First-principles data

trigonal CdPb2Br6 in P-31m, -1.5% uniaxial strain along [11-20]
functional: HSE06+BSE
index of refraction at 589 nm (excitons included): 2.486

monoclinic Pb7SnIr2 in Cm, +0.5% biaxial strain in the (001) plane
functional: r²SCAN
largest Sn–ligand distance in the first coordination shell: 2.719 Å
out-of-plane strain ε⊥ for the (001) orientation: -0.312 %

tetragonal Sn4Se5 in I4/m, +3% shear strain between [100] and [001]
functional: PBEsol
density of states within about 0.2 eV of the Fermi energy: 0.497 states/eV per atom
energy relative to the unstrained structure: 0.756 meV/atom
shear stress τ: 0.309 GPa

rhombohedral Sn2TiS3Se3 in R3, +1% uniaxial strain along [11-20]
functional: HSE06+D3
mean lateral strain ε_lat: -0.310 %

SrPd5Ge2 in Immm
functional: TASK
density of states within about 0.2 eV of the Fermi energy: 0.380 states/eV per atom

orthorhombic ZnSiO3 in Cmcm
functional: vdW-DF
theoretical minimum direct band gap: 2.854 eV

rhombohedral AlGa2B2P5 in R3m, R3m order with 43% unlike pairs
functional: PET-OMAD-S (machine-learned potential)
energy relative to the R3m ordering with 14% unlike pairs: 12.10 meV/atom

tetragonal Sn2Ag3Ni3 in P4mm
functional: PBEsol
formation enthalpy: -0.1 eV per atom

monoclinic Ti4B2SnPb in P2/m
functional: HSE06
bulk modulus: 119 GPa

RbCaSbBr6 in P-31c
functional: GW (G₀W₀@r2SCAN)
theoretical bandgap: 5.2 eV

triclinic AuSe2Br6 in P-1
functional: r2SCAN+D3(BJ)
length of lattice vector a: 4.304 Å
b-axis length: 7.650 Å
c lattice constant: 8.802 Å
density: 4.974 g/cm^3
average nearest-neighbor distance: 2.404 Å
shortest Br–neighbor distance in the first coordination shell: 2.335 Å

CoNi2Ge4 in C2/m
functional: MACE-MPA-0 (machine-learned potential)
formation enthalpy: -0.2 eV per atom

monoclinic ReSSe in Cm
functional: rev-vdW-DF2
theoretical bandgap: 0.0 eV
observed: ReSSe (alloy, P-1): optical gap 1.39 eV (exciton peak in optical absorption)

orthorhombic BiNaS2 in Fddd
functional: PBEsol
average volume per atom: 23 Å³ per atom

tetragonal ordered Ni2CuIn0.5Ga0.5 in I4/mmm
functional: PET-OMat-S (machine-learned potential)
lowest zone-center optical phonon frequency (negative if imaginary): 65.64 cm-1

Ge2Sn2SeTe3 in C2/m
functional: MACE-MPA-0 (machine-learned potential)
formation enthalpy: -0.2 eV per atom